DFT results

Crystal  Symmetry  Case  Functional  Remark  Work function Φ [eV]  experimental value
orthorhombic palladium monosilicide  -  (010) facet, t_film = 8.6 Å  GGA-PBEsol  -  4.78  -
Pb  Fm-3m  (001) surface, 7.4 Å film  PW91  -  3.81  Pb (Fm-3m): work function 4.14 eV (photoelectric)
MoTe4V  #51  free-standing 2D crystal, 2L  rev-vdW-DF2  -  5.17  -
AlB2-type molybdenum diboride  -  (11-20) facet, t_film = 13.6 Å  DFT-LDA  -  5.53  -
iron (Fe)  #225  (001) facet, t_film = 11.9 Å  GGA-PBEsol  doubtful  5.02  Fe (Im-3m): work function 4.67 eV ((001) face)
AlCu  #166  (11-20) facet, t_film = 8.3 Å  r²SCAN  -  4.54  -
AsNbPTa  #44  (010) facet, t_film = 10.2 Å  GGA-PBEsol  -  4.67  -
CuSe2  Pnnm  (100) surface, 5.1 Å film  GGA-PBE  -  5.08  -
CoCu2  #139  (001) facet, t_film = 5.6 Å  GGA-PBE  -  4.66  -
C3Ge2Si  #8  (010) facet, t_film = 4.8 Å  GGA-PBE  -  4.65  -
Ru2TaTi  #123  (110) facet, t_film = 4.3 Å  r²SCAN  -  4.39  -
TiVSi4  Amm2  (010) surface, 5.2 Å film  GGA-PBE  -  4.60  -